Formula	Space group	System	experiment	Theory	Remark	Result
Rb3Ta2AsS11	Cc	on the r2SCAN+rVV10 structure	optical gap 2.21 eV (powder, electronic absorption spectroscopy)	HSE06 with spin-orbit coupling	-	calculated band gap 2.75 eV
B1 NaBr	-	-	C44 9.7 GPa (rock-salt, single crystal, 293 K)	LDA	-	elastic constant C33 57.6 GPa; elastic constant C44 10.2 GPa; elastic constant C66 10.2 GPa
β-Ti3Au	-	-	-	vdW-DF2	-	spin moment of Ti 0.00 μB
Sc5Ge3	P63/mcm	-	a = 7.94, c = 5.88 Å (hexagonal)	PBEsol	-	lattice constant a 7.876 Å
CsGdHgSe3	Cmcm	-	a = 4.276, b = 15.877, c = 11.114 Å (153 K, diffraction, on the paper's own axes)	optB88-vdW	-	lattice constant a 4.310 Å; lattice constant b 15.859 Å; lattice constant c 11.166 Å
beta-K2CrO4	-	-	-	HSE06	without LO-TO splitting	highest zone-center phonon frequency 992 cm-1
cristobalite-type BPO4	I-4	-	a = 4.33 Å (powder, X-ray diffraction)	r2SCAN	-	lattice constant a 4.348 Å; lattice constant c 6.656 Å
Cs4Ge(P2Se6)2	Pca21	-	-	r²SCAN+D4	-	formation energy -0.68 eV/atom